Calculated properties

Formula; Symmetry; Case; expt.; Functional; Remark; Maximum zone-center phonon frequency (no LO-TO splitting) [1/cm]
monoclinic In2Ti2O7; No. 12; (001) biaxial strain, ε = -2%; -; r2SCAN meta-GGA; without LO-TO splitting; 906
trigonal MnHfN2; No. 156; -; -; HSE06 hybrid DFT; "doubtful: a missing or small moment may come from starting with too little spin, or none; without LO-TO splitting"; 732
VWO5; Amm2; -; -; MACE-MPA-0 (machine-learned potential); without LO-TO splitting; 805
orthorhombic ZrIrPtAu; No. 47; -; -; PET-OMat-S (machine-learned potential); without LO-TO splitting; 177
rhombohedral CdSnCl6; No. 148; -; -; GGA-PBEsol; without LO-TO splitting; 302
cubic STO; No. 221; shear strain of +1.12% between the [110] and [001] directions; unstrained SrTiO3 (cubic perovskite, Pm-3m): highest zone-centre phonon 546 cm⁻¹ (earlier experimental reports); r²SCAN+D3(BJ)-ATM; without LO-TO splitting; 545
orthorhombic Ca4MgTe5; No. 71; -; -; GGA-PBEsol; without LO-TO splitting; 214
cubic MgZnIn; No. 216; -; -; DFT-LDA; without LO-TO splitting; 213
Pb3CdS2Se2; R3m; -4.5% uniaxial strain along [11-20], other dimensions held; -; r2SCAN meta-GGA; without LO-TO splitting; 252
rhombohedral Ba2AuCu2; No. 166; -; -; PET-MAD-S 1.6 (machine-learned potential); without LO-TO splitting; 165
cubic Pt4AlGa3Ge4; No. 215; +2% uniaxial deformation along [001]; -; r2SCAN meta-GGA; without LO-TO splitting; 276
rhombohedral SrCaAsBr; No. 160; -; -; r2SCAN meta-GGA; without LO-TO splitting; 207
monoclinic PbZn4Te2Se3; No. 8; -; -; GGA-PBEsol; without LO-TO splitting; 221
GdGa3O6; R3; -1.2% uniaxial strain along [0001]; -; HSE06 hybrid DFT; without LO-TO splitting; 705
trigonal ZrSiC2; No. 156; under 2.5 GPa; -; GGA-PBEsol; without LO-TO splitting; 778
tetragonal LaYAl2; No. 123; -; -; HISS; without LO-TO splitting; 223